Calculated properties

According to AM05, the Cr2CO(11-20) surface [P-6m2] (film thickness 8.2 Å) (remark: doubtful) has an average DOS within approximately ±0.2 eV of the Fermi level of 0.803 states/eV per atom.
At the PBE+D3(BJ) level, the lonsdaleite-type elemental tin(0001) surface (11.3-Å-thick slab passivated with hydrogen) (remark: doubtful) shows an average DOS within approximately ±0.2 eV of the Fermi level of 0.021 states/eV per atom.
According to DFT-PBEsol, a (110)-oriented surface of NiMg intermetallic [Pm-3m] (film thickness 6.4 Å) has an average DOS within approximately ±0.2 eV of the Fermi level of 0.519 states/eV per atom.
At the DFT-PBE level, the ordered Zr0.5Ti0.5Si2(110) surface [F222] (film thickness 6.4 Å) shows an average DOS within approximately ±0.2 eV of the Fermi level of 0.532 states/eV per atom.
According to DFT-PBE, the (10-10) surface of IrCo [P63/mmc] (4.6 Å film) (remark: not the ground state; doubtful) has an average DOS within approximately ±0.2 eV of the Fermi level of 1.517 states/eV per atom.
At the revPBE level, the (100) surface of ZrWTe8 [P422] (13.0 Å film) shows an average DOS within approximately ±0.2 eV of the Fermi level of 0.585 states/eV per atom.
According to r2SCAN+rVV10, the ruthenium diboride(100) surface [Pmmn] (film thickness 7.1 Å) has an average DOS within approximately ±0.2 eV of the Fermi level of 0.288 states/eV per atom.
At the DFT-PBE level, Pd2In3 intermetallic [P-3m1] shows an average DOS within approximately ±0.2 eV of the Fermi level of 0.316 states/eV per atom.
At the DFT-r2SCAN level, the (010) surface of Ti3MoN2 [Imm2] (8.3 Å film) shows an average DOS within approximately ±0.2 eV of the Fermi level of 0.806 states/eV per atom.
At the revPBE level, the (001) surface of CuAl4 [Immm] (14.0 Å film) shows an average DOS within approximately ±0.2 eV of the Fermi level of 0.424 states/eV per atom.
According to WC, a (0001) thin film of Pt2Ga3 intermetallic (thickness of about 10 Å, with substitution of the outermost Ga by Ge) has an average DOS within approximately ±0.2 eV of the Fermi level of 0.475 states/eV per atom.
According to DFT (LDA), a (110)-oriented surface of TiMoN (titanium molybdenum nitride) [I41md] (film thickness 7.4 Å) has an average DOS within approximately ±0.2 eV of the Fermi level of 0.849 states/eV per atom.
According to DFT-PBE, a (010)-oriented surface of CrVP2 (chromium vanadium phosphide) [Imm2] (film thickness 7.9 Å) (remark: doubtful) has an average DOS within approximately ±0.2 eV of the Fermi level of 0.995 states/eV per atom.
According to r2SCAN+D3(BJ)-ATM, Pd3CuSn4 intermetallic [P-3m1] has an average DOS within approximately ±0.2 eV of the Fermi level of 0.337 states/eV per atom.
At the DFT-PBEsol level, a (11-20)-oriented surface of AgCrTe2 (silver chromium telluride) [P-3m1] (film thickness 8.3 Å) shows an average DOS within approximately ±0.2 eV of the Fermi level of 0.331 states/eV per atom, a spin polarization near EF of 98.23 % and a max. atomic spin moment ms of 3.193 μ_B.
At the DFT (LDA) level, the NaTl-type LiZn(111) surface [Fd-3m] (film thickness 10.5 Å) (remark: doubtful) shows an average DOS within approximately ±0.2 eV of the Fermi level of 0.339 states/eV per atom.
At the WC level, a (110)-oriented surface of AuAlGa intermetallic [F-43m] (film thickness 8.5 Å) shows an average DOS within approximately ±0.2 eV of the Fermi level of 0.428 states/eV per atom.
At the DFT (LDA) level, a sheet of HfSnSe4 [C2/m] (1 layer) shows an average DOS within approximately ±0.2 eV of the Fermi level of 0.219 states/eV per atom.
According to DFT-PBEsol, the (111) surface of L12 Fe3Pt [Pm-3m] (6.4 Å film) has an average DOS within approximately ±0.2 eV of the Fermi level of 1.298 states/eV per atom, a spin polarization near EF of -63.29 % and a max. atomic spin moment ms of 2.798 μ_B.
According to DFT-PBEsol, β-cobalt metal has an average DOS within approximately ±0.2 eV of the Fermi level of 1.145 states/eV per atom, an average Fermi velocity of 3.727 10⁵ m/s, a spin polarization near EF of -73.65 % and a max. atomic spin moment ms of 1.586 μ_B. Measurements on Co (cubic close-packed (fcc), nanocrystalline, Fm-3m) find an ordered moment of 1.8 μB (film, 21.6 nm, for Co, 300 K, SQUID magnetometry).
At the WC level, a (10-10) thin film of manganese monoantimonide (thickness of about 10 Å, with substitution of the outermost Sb by Bi) shows an average DOS within approximately ±0.2 eV of the Fermi level of 0.647 states/eV per atom, a spin polarization near EF of 7.53 % and a max. atomic spin moment ms of 3.279 μ_B.
At the DFT-PBE level, the nickel disilicide(110) surface [Fm-3m] (film thickness 3.8 Å) shows an average DOS within approximately ±0.2 eV of the Fermi level of 0.312 states/eV per atom.
According to DFT-PBEsol, a (110)-oriented surface of SrAg2 intermetallic [Imma] (film thickness 8.0 Å) has an average DOS within approximately ±0.2 eV of the Fermi level of 0.484 states/eV per atom.
According to optB88-vdW, PtNi3 intermetallic [C2/m] has an average DOS within approximately ±0.2 eV of the Fermi level of 1.619 states/eV per atom, a spin polarization near EF of -69.23 % and a max. atomic spin moment ms of 0.678 μ_B.